Computed values

According to r²SCAN, Sc2Zr2Co2In5 in Pbam has a shear modulus of 42 GPa and a Young's modulus of 109 GPa.
At the r²SCAN level, CdGaAsS in R3m shows a shear modulus of 31 GPa and a Young's modulus of 80 GPa.
According to r2SCAN+rVV10, BiGeTe3 in R-3 has a shear modulus of 14 GPa and a Young's modulus of 35 GPa.
According to r²SCAN, VCo in Pm-3m has a shear modulus of 106 GPa and a Young's modulus of 271 GPa.
According to r²SCAN, Ti2Zn2Al in Cmmm has a shear modulus of 73 GPa and a Young's modulus of 182 GPa.
At the r²SCAN level, Sm2Pt3Ga5 in Ibam shows a shear modulus of 40 GPa and a Young's modulus of 108 GPa.
According to r²SCAN, AgCuHgGeS4 in I-4 has a shear modulus of 22 GPa and a Young's modulus of 59 GPa.
According to r2SCAN+rVV10, Hf2Pt3 in I4/mmm has a shear modulus of 72 GPa and a Young's modulus of 194 GPa.
At the GGA-PBEsol level, ZrMo7 in P4/mmm shows a shear modulus of 106 GPa and a Young's modulus of 279 GPa.
At the r²SCAN level, Sr2PtAs2 in C2/m shows a shear modulus of 31 GPa and a Young's modulus of 80 GPa.
At the r²SCAN level, Rb3Tl3Bi2 in Cmcm shows a shear modulus of 6 GPa and a Young's modulus of 17 GPa.
According to r²SCAN, SrAlRuO5 in C2/c has a shear modulus of 51 GPa and a Young's modulus of 135 GPa.
At the r2SCAN+rVV10 level, AgInTeSe in Cc shows a shear modulus of 13 GPa and a Young's modulus of 36 GPa.
At the r²SCAN level, Sc5S2 in C2/c shows a shear modulus of 28 GPa and a Young's modulus of 75 GPa.
According to r2SCAN+rVV10, Cu2ZnSiTeS3 in P1 has a shear modulus of 34 GPa and a Young's modulus of 90 GPa.
At the r2SCAN+rVV10 level, wurtsalt ZnZrN2 shows a shear modulus of 89 GPa and a Young's modulus of 231 GPa.
According to r²SCAN, Pr2ZnBi4 in P-4m2 has a shear modulus of 28 GPa and a Young's modulus of 72 GPa.
At the r²SCAN level, YNiGe2 in Cmcm shows a shear modulus of 45 GPa and a Young's modulus of 119 GPa.
In the lab, Mo5Si3 (I4/mcm) shows a shear modulus of 126 GPa (single crystal, average of single-crystal elastic constants) and a Young's modulus of 323 GPa. At the r²SCAN level, tetragonal pentamolybdenum trisilicide in I4/mcm shows a shear modulus of 131 GPa and a Young's modulus of 337 GPa.
According to r2SCAN+rVV10, KWSbO6 in Ima2 has a shear modulus of 69 GPa and a Young's modulus of 170 GPa.
According to r²SCAN, monoclinic wolframite scandium niobate has a shear modulus of 69 GPa and a Young's modulus of 184 GPa.
At the r2SCAN+rVV10 level, ordered Cd0.25Zn0.75S in P-43m shows a shear modulus of 28 GPa and a Young's modulus of 75 GPa.
At the r2SCAN+rVV10 level, In2GeS in P-4m2 shows a shear modulus of 24 GPa and a Young's modulus of 63 GPa.
According to r2SCAN+U, Pb2Cu(PO4)2 in P-1 has a shear modulus of 18 GPa and a Young's modulus of 48 GPa.